Calculated properties

HISS predicts that TiN₂O₆F₂ [P3̄, trigonal] has a computed bandgap energy of 5.23 eV.

evGW0@r2SCAN gives HgCs₄P₂ [R3̄m, rhombohedral] a computed bandgap energy of 1.60 eV.

r2SCAN+D3(BJ)-ATM gives LiO [P4₂/mnm, tetragonal] a computed bandgap energy of 3.87 eV. In the lab, LiO (P63/mmc) shows an optical gap of 3.0 eV (powder, 295 K, UV/Vis diffuse reflectance).

HSE predicts that Sn₄NiCo₂ [R3̄m, rhombohedral] (at the lattice parameters of Co₂AgSn₄) has a computed bandgap energy of 0.00 eV.

PBEsol+DMFT predicts that AuNb₂B₂ [Cmmm, orthorhombic] has a computed bandgap energy of 0.00 eV.

HSE gives Na2SrPbBr6 [R3] a computed bandgap energy of 4.84 eV.

HSE gives PtCu [P4/mmm] a computed bandgap energy of 0.00 eV.

QSGW predicts that SiSe₂ [Ibam, orthorhombic] (under 8 GPa) has a computed bandgap energy of 2.32 eV. Measurements on SiSe2 (phase not stated) at ambient pressure find a band gap of 2.4 eV.

HSE06+D3 gives HfTiS6 [Pm] a computed bandgap energy of 1.43 eV.

HSE12s predicts that VO₂(R) (remark: doubtful) has a computed bandgap energy of 1.01 eV. As measured, VO2 (phase not stated) has a band gap of 0.6 eV (insulating phase).

DFT-LDA gives YMg₆Sc [P4/mmm, tetragonal] a computed bandgap energy of 0.00 eV.

HSE predicts that Ti4InAl [P-6m2] has a computed bandgap energy of 0.00 eV.

HSE gives Ge₂SeTe [I4̄2d, tetragonal] a computed bandgap energy of 0.00 eV.

HSEsol gives CuAg4In3 [P-6m2] a computed bandgap energy of 0.00 eV.

BLYP predicts that AuGeSb [P2₁3, cubic] has a computed bandgap energy of 0.00 eV.

HSE gives RbLi2BiBr3Cl3 [P1] (+1% biaxial strain in the (100) plane) a computed bandgap energy of 4.49 eV.